First-principles data

TiV2S4Se2 (space group P-3m1) (cell parameters taken from TiSn2S4Se2) was studied in rVV10+SOC, where its density of electronic states g(E) within roughly 0.2 eV on either side of the Fermi level equals 0.809 states/eV per atom, its highest spin moment of any atom equals 1.355 μ_B and its largest absolute orbital contribution to an atom's magnetic moment equals 0.033 μ_B.

Nb5Ta2 (space group R-3m) was studied in HISS, where its density of electronic states g(E) within roughly 0.2 eV on either side of the Fermi level equals 1.083 states/eV per atom.

BaNiZnBr6 (space group P312) was studied in DFT (r2SCAN), where its mass density equals 4.452 g/cc, its mean nearest-neighbour distance equals 2.643 Å, its unit-cell edge length a equals 6.755 Å, its c-axis length equals 6.992 Å and its average distance from the Br site to its 2 nearest neighbors equals 2.590 Å.

Within r²SCAN+rVV10, HfZrTi8Mn2 (space group P-1) is found to have a calculated VBM–CBM gap of 0.0 eV.

Within DFT (r2SCAN), alpha-VIr (space group Cmmm) (-0.5% uniaxial deformation along [100]) is found to have a lowest optical phonon frequency at Γ (imaginary shown as negative) of 121.7 cm⁻¹.

AgCu5 (space group P4/mmm) (-0.75% uniaxial deformation along [110]) was studied in DFT-LDA, where its mean atomic volume equals 12 Å^3/atom.

WAg5 (space group R32) was studied in SevenNet-0 (machine-learned potential) (remark: without LO-TO splitting), where its highest phonon wavenumber at q = 0 (without LO–TO splitting) equals 178 cm⁻¹.

RbRuF6 (space group R-3m) was studied in RS-DDH, where its calculated VBM–CBM gap equals 6.4 eV.

Ba2BiInS5 (space group Cmc21) was studied in DFT (PBEsol), where its mean atomic volume equals 26 Å^3/atom. Experiment gives it a volume of 27.36 Å³/atom (293 K, diffraction).

Within mBJ, Be2SnZn2S5 (space group Imm2) is found to have a m_h* (harmonic average over directions) of 0.719 m_e.

Cd2ZnSe3 (space group I-4m2) (under an applied pressure of 1.5 GPa) was studied in hybrid DFT (HSE06), where its calculated minimum direct energy gap equals 1.762 eV. In experiments on Cd2ZnSe3 (alloy, P63mc) at ambient pressure, the band gap is 1.99 eV (295 K, photoluminescence).

Within PET-OMat-S+D3(BJ) (machine-learned potential), MgCd2Zn5S8 (space group P3m1) is found to have a modulus of rigidity (Hill average) of 25.00 GPa, a Hill Young's modulus E_H of 66.87 GPa, a C11 of 101.3 GPa, a C12 of 52.97 GPa, a C13 of 45.24 GPa and a C33 of 128.0 GPa.